Simulation summary

Ag2GeS3 (Cc) | rev-vdW-DF2 | calculated Eg 0.44 eV; vs expt.: Ag2GeS3 (Cmc21): band gap = 1.98 eV (optical absorption edge)
InGa3Te10 (Cm) | TPSSh | calculated Eg 1.24 eV
MoSnSe4 (Pmmn) | HSE | calculated Eg 0.00 eV
Y5NiAu4 (P4/mmm), (101) face, thickness t = 3.4 Å | AM05 | calculated Eg 0.00 eV